Computed values

DFT-LDA gives Cu3Mg3P4 (space group P-43m, cubic) (using the Mg3Cu3As4 cell parameters) a computed VBM–CBM gap of 0.0 eV.
HSE06 hybrid DFT gives HgCd6S3Te4 (space group R3m, rhombohedral) a computed VBM–CBM gap of 0.5 eV.
HSEsol predicts that Zn13Rh (space group C2/m, monoclinic) has a computed VBM–CBM gap of 0.0 eV.
optB88-vdW predicts that Ni2SiGe (space group Fm-3m, cubic) (at a pressure of 12 GPa) has a computed VBM–CBM gap of 0.0 eV.
LDA (VWN) predicts that Sn2PbSr3O9 (space group P-3m1, trigonal) has a computed VBM–CBM gap of 0.2 eV.
EV93 gives BeCuSe2 (space group I-42d, tetragonal) (under uniaxial strain of -0.5% in the [110] direction) a computed VBM–CBM gap of 0.0 eV.
r2SCAN meta-GGA predicts that Ni4ErMg (space group F-43m, cubic) has a computed VBM–CBM gap of 0.0 eV.
HSE06 hybrid DFT predicts that CrSrF4 (space group I4/mcm, tetragonal) (FM) has a computed VBM–CBM gap of 4.4 eV.
DFT-LDA predicts that CaSbTe3 (space group R-3, rhombohedral) has a computed VBM–CBM gap of 0.7 eV.
M06-SX predicts that C6H5NO2 (space group P-1) has a computed VBM–CBM gap of 4.9 eV.
HISS gives GaFeInF6 (space group C2, monoclinic) (↑↓↑↓ spin order) a computed VBM–CBM gap of 4.8 eV.
DFT (PBEsol) gives Ba2ScBiZr2O9 (space group Cmmm) a computed VBM–CBM gap of 2.1 eV.
MN12-SX gives In2GaBP4 (space group P1) a computed VBM–CBM gap of 1.1 eV.
RS-DDH gives C7H5Cl2NO2 (space group P-1, triclinic) a computed VBM–CBM gap of 4.9 eV.
HSE06 hybrid DFT gives Ti2CaSrN4 (space group P4mm, tetragonal) a computed VBM–CBM gap of 2.0 eV.
WC predicts that MnPtPdSn (space group F-43m) (at 4 GPa) has a computed VBM–CBM gap of 0.0 eV.
DFT (PBEsol) predicts that Cu2Pt9Cr (space group P4/mmm, tetragonal) has a computed VBM–CBM gap of 0.0 eV.
WC predicts that TlSc3O (space group Pm-3m, cubic) has a computed VBM–CBM gap of 0.0 eV.
DFT (PBEsol) gives CoAsO4 (space group Pnc2, orthorhombic) a computed VBM–CBM gap of 0.2 eV.
AM05 gives CsInSe (space group P4/nmm) a computed VBM–CBM gap of 0.6 eV.
Experiment gives MgCu2O3 (Pmmn) a band gap of 1.0 eV. r2SCAN meta-GGA predicts that MgCu2O3 (space group Cmmm) has a computed VBM–CBM gap of 0.0 eV.
GW (G0W0 from r2SCAN) gives PdTeO3 (space group P21/m, monoclinic) (+1% biaxial strain parallel to (001)) a computed VBM–CBM gap of 1.9 eV.
HSE06 hybrid DFT gives Ga3AlPAs2Sb (space group P1, triclinic) a computed VBM–CBM gap of 1.4 eV.
HSEsol gives CdI2-type ZrTe2 a computed VBM–CBM gap of 0.0 eV.
r2SCAN0 gives CdAg2SiSe3Te (space group Cm, monoclinic) (at a pressure of 0.5 GPa) a computed VBM–CBM gap of 2.1 eV.
HSE06 hybrid DFT gives V2Au (space group C2/m) (+0.5% biaxial strain in the (100) plane) a computed VBM–CBM gap of 0.0 eV.
EV93 gives SnGe (space group C2/m, monoclinic) (+1.6% biaxial strain parallel to (001)) a computed VBM–CBM gap of 0.0 eV.
r2SCAN meta-GGA predicts that InPt2Zr (space group Fm-3m, cubic) has a computed VBM–CBM gap of 0.0 eV.
HISS+SOC predicts that Nb3SnGe5 (space group C2) (on the lattice of V3SnGe5) has a computed VBM–CBM gap of 0.0 eV.
In the lab, RuSi0.5Ge0.5 (alloy, P213) shows a band gap of 0.2 eV (electrical transport). GW (G0W0 from PBE) predicts that Ru2GeSi (space group P21) (remark: doubtful) has a computed VBM–CBM gap of 0.3 eV.
Measurements on unstrained LaSi2 (I41/amd) find a band gap of 0 eV (a metal, no gap). r2SCAN+D3(BJ) predicts that LaSi2 (space group I41/amd, tetragonal) (using the YSi2 cell parameters) has a computed VBM–CBM gap of 0.0 eV.
PBE0-1/3 predicts that InBPSb (space group P3m1, trigonal) has a computed VBM–CBM gap of 2.0 eV.